Formula  Symmetry  Case  Method  Result  expt.
FeVF4  P21/c  -  r2SCAN+U  maximum altermagnetic spin splitting 0.04 eV; mean altermagnetic band splitting 0.008 eV; stabilization energy of the best altermagnetic state over the best non-altermagnetic state 4.7 meV per magnetic atom  -
monoclinic Cd₃AsI₃  Cm  -  r2SCAN+rVV10  mass density 5.10 g cm⁻³; atomization energy per atom 2.12 eV per atom  -
FeAsSe  P21/c  -  DFT-HSE06  calculated energy band gap 1.14 eV  band gap 0.6 eV (arsenopyrite type, ceramic, thermal gap, from data at 600-900 K, resistivity versus temperature)
tetragonal LaBiOS₂  -  -  HSE06+D3  calculated energy band gap 1.18 eV  band gap 1.1 eV (layered BiS2-type, ceramic, 300 K, ultraviolet photoemission)
orthorhombic Mn₂SiO₄  Pnma  -  r2SCAN+U+rVV10  calculated energy band gap 2.74 eV  -
tetragonal Co₂Ni₂Be₃P  P-4m2  -  DFT-r2SCAN  atomic volume 9.1 A^3/atom  -
tetragonal WGe₂  I4/mmm  compare: elements  DFT-PBEsol  volume calculated with the PBEsol functional 14.91 A^3/atom; energy of formation ΔEf (GGA-PBEsol) -0.030 eV per atom  -
cubic Rb₂LiInF₆  Fm-3m  -  DFT-HSE06  calculated energy band gap 7.85 eV  -
HgAu2SiTe4  I-4  -  r2SCAN+rVV10  enthalpy of formation -0.03 eV per atom  -
hexagonal SrAlSn  P6₃/mmc  -  DFT-r2SCAN  enthalpy of formation -0.53 eV per atom  -
monoclinic LiY₂CuGe₂  P2₁/m  -  DFT-r2SCAN  incompressibility 76 GPa  -
monoclinic Mn₃Fe₂B₂  C2/c  -  DFT-r2SCAN  enthalpy of formation -0.16 eV per atom  -